First-principles data

[HSE12] Mg2Pd3Zn (P4/mmm): calculated band gap = 0.0 eV
[r2SCAN] trigonal LiNi2Au9 (P-3m1): energy of formation = -0.1 eV per atom
[r2SCAN] Bi2Sc2AlN5 (R3m): volume = 13 Å³ per atom
[LDA] tetragonal Zn4As2IBr (I-4), (100) biaxial strain, ε = +0.8%: volume = 25 Å³ per atom
[rev-vdW-DF2] α-nitrogen (N) (remark: without LO-TO splitting): top optical phonon = 2325 cm⁻¹ [experiment: highest zone-centre phonon 2328 cm⁻¹ (Raman)]
[LDA] rhombohedral Ge5SSe3Te (R3m), (0001) biaxial strain, ε = +1%: volume = 22 Å³ per atom
[vdW-DF3-opt2] tetragonal BeZnGe2As4 (I-4): energy of formation = -0.1 eV per atom
[r2SCAN] NiSi2P3 (Imm2), +3% uniaxial strain along [100], other dimensions held: lowest optical phonon at the zone centre (negative if imaginary) = 142.5 cm⁻¹
[SevenNet-l3i5 (machine-learned potential)] L12 FePd3, (110) biaxial strain, ε = +1.5% (remark: without LO-TO splitting): top optical phonon = 222 cm⁻¹
[PBEsol] orthorhombic Cs2Pb2I2Cl3Br (Amm2): transverse speed of sound in a polycrystal = 1.330 km/s, elastic Debye temperature = 130.9 K
[r2SCAN] IrO2 (P42/mnm), +2% uniaxial strain along [100], other dimensions held: electron-phonon coupling constant λ = 0.171, electrons' mean free path at 300 K = 14.40 nm
[PBEsol] orthorhombic LiAgTe (Cmme): static permittivity = 9
[PET-OMat-S (machine-learned potential)] hexagonal NbIr3 (P63/mmc): volume = 15 Å³ per atom [experiment: NbIr3 (Pm-3m): volume 14.72 Å³/atom (diffraction)]
[r2SCAN] orthorhombic GaNbO4 (Cmcm), in the unit cell of LuNbO4: mean distance to the nearest neighbour = 1.865 Å, mean distance from the Ga site to its 6 nearest neighbours = 2.137 Å
[r2SCAN] B11 TiAu (P4/nmm), shear strain of +3.38% between the [110] and [001] directions: mean distance to the nearest neighbour = 2.682 Å, shortest distance from Ti to its first shell of neighbours = 2.682 Å, longest distance from Ti to its first shell of neighbours = 3.326 Å
[PBEsol] Y3AgZn3Si2 (P-62m): elastic constant C33 = 163.2 GPa, elastic constant C44 = 84.05 GPa, Poisson's ratio (Hill average) = 0.238, longitudinal speed of sound in a polycrystal = 5.322 km/s, transverse speed of sound in a polycrystal = 3.122 km/s, elastic Debye temperature = 387.5 K
[r2SCAN] monoclinic VSnPtSe6 (Cm): density of states within about 0.2 eV of the Fermi level = 0.398 states/eV per atom, spin polarisation near the Fermi level = 54.39 %, largest spin moment on one atom = 1.591 μB
[HSE06+D3(BJ)] trigonal GeInSbSe (P3m1), in the unit cell of GeGaSbSe: calculated smallest direct gap = 0.659 eV
[HSE12s] InGaSb2O8 (P-1): volume = 11 Å³ per atom
[PBEsol] monoclinic Ag2Ga2GeO6 (C2/m), under an applied pressure of 6 GPa (remark: without LO-TO splitting): top optical phonon = 671 cm⁻¹
[rev-vdW-DF2] trigonal BaIrRhO6 (P312): calculated band gap = 0.0 eV
[EV93] Na2SnGeI6 (R3): hole mass (harmonic mean over directions) = 0.222 m_e
[r²SCAN0] chalcopyrite AgInTe2: calculated smallest direct gap = 1.809 eV [experiment: smallest direct gap 1.12 eV (300 K, absorption)]
[mBJ] CsKRb2Li4Te4 (I4mm), +1.5% biaxial strain in the (001) plane, other dimensions held: calculated smallest direct gap = 3.661 eV